According to HSE03+SOC, Sr3CaZr4N8 (space group C2/m) has a mean atomic volume of 14 Å3/atom.
According to GGA-PBEsol, a neutral Ba vacancy in BaHg2 (space group Imma) (24-atom cell) has a mean density of states in a window of roughly ±0.4 eV centred on E_F of 0.726 states/eV per atom.
According to GW (G0W0 from r2SCAN), Ag2ZnI4 (space group Pmn2_1) has a computed largest spacing between adjacent energy levels near the Fermi level of 3.618 eV and a computed occupied-unoccupied gap of 3.618 eV.
At the evGW0@r2SCAN level, the Cl_S defect (next to 3 Cu and 1 Si) in Cu2SiS3 (space group Cm) (substitution level 1/18) shows a computed largest spacing between adjacent energy levels near the Fermi level of 0.875 eV and a computed occupied-unoccupied gap of 0.875 eV. When undoped Cu2SiS3 (Cc) is measured, the band gap is 2.56 eV (powder).
At the r²SCAN level, Co3Pd2 (space group P6_3/mmc) shows a cell parameter a of 2.637 Å and a c of 21.05 Å.
According to N12, the Sn_Si defect in hexagonal YSi2 (substitution level 1/16) (remark: doubtful) has an energy of substitution of 1.4 eV.
According to r2SCAN+rVV10, the Bi_Pt defect (site 1 of 2) in VPt3S8 (space group P-3m1) (substitution level 1/9) (remark: doubtful) has a total spin moment per cell of 3.999 μB.
At the LDA level, the (11-20) surface of Cr2AlC (space group R-3m) (5.6 Å film) shows a work function φ of 4.0 eV.
At the GGA-PBEsol level, a (110)-oriented surface of MgYPt2 (space group P4/mmm) (9.8 Å thick film) shows a work function φ of 3.8 eV.
According to HSEsol, Bi substituting for Sb in Ga4SnSb2Se (space group I-42m) (1 in 10) has a computed largest spacing between adjacent energy levels near the Fermi level of 0.713 eV and a computed occupied-unoccupied gap of 0.713 eV.
At the v2-sregTM level, a (110)-oriented surface of IrGe2 (space group Fm-3m) (16.7 Å thick film) shows a mean density of states in a window of roughly ±0.2 eV centred on E_F of 0.420 states/eV per atom.
At the HSE level, RbBrF2 (space group R-3m) shows a mean atomic volume of 28 Å3/atom.